Simulation summary

* Cs2MgI4 in I4/mmm: PET-OMAD-S (machine-learned potential) average volume per atom 44.4 Å³ per atom
* TiPdGe in P-6m2: GGA-PBEsol average volume per atom 15.0 Å³ per atom; vs measured: TiPdGe (P-62m): volume = 15.52 Å³/atom (293 K, diffraction)
* vacancy-ordered double perovskite cesium hafnium bromide: PET-MAD-S 1.6 (machine-learned potential) average volume per atom 36.1 Å³ per atom
* ScGa2AlN4 in I-4: GGA-PBEsol average volume per atom 11.8 Å³ per atom
* TiSi4C5 in I-4: GGA-PBEsol average volume per atom 10.8 Å³ per atom
* Pb2SnSSe2 in P-3m1, biaxial ε_∥ = +2%, (10-10) plane: optB86b-vdW average volume per atom 28.1 Å³ per atom
* V3W5 in Im-3m: HSE06 average volume per atom 14.7 Å³ per atom
* V3RuN in Pm-3m: GAM average volume per atom 12.0 Å³ per atom
* W5Ag in Cmmm, biaxial ε_∥ = +1%, (001) plane: HISS average volume per atom 16.2 Å³ per atom
* Ni3Cu2Ga in P2/m: HSEsol average volume per atom 11.0 Å³ per atom
* HfZr2Cu in P4/mmm: PET-OMat-S (machine-learned potential) average volume per atom 20.0 Å³ per atom
* HfTiSn2C4 in P3m1: r²SCAN+D3(BJ) average volume per atom 15.2 Å³ per atom
* Pb2HfZrO6 in P1: r²SCAN average volume per atom 14.5 Å³ per atom
* ZrRuIr6 in P4/mmm: AM05 average volume per atom 14.5 Å³ per atom
* Sn2Pb2SSe2Te in Pmm2: PET-OMat-S (machine-learned potential) average volume per atom 30.5 Å³ per atom
* Ca3BN3 in P4/mmm: r²SCAN average volume per atom 14.6 Å³ per atom; vs measured: volume = 14.78 Å³/atom (diffraction)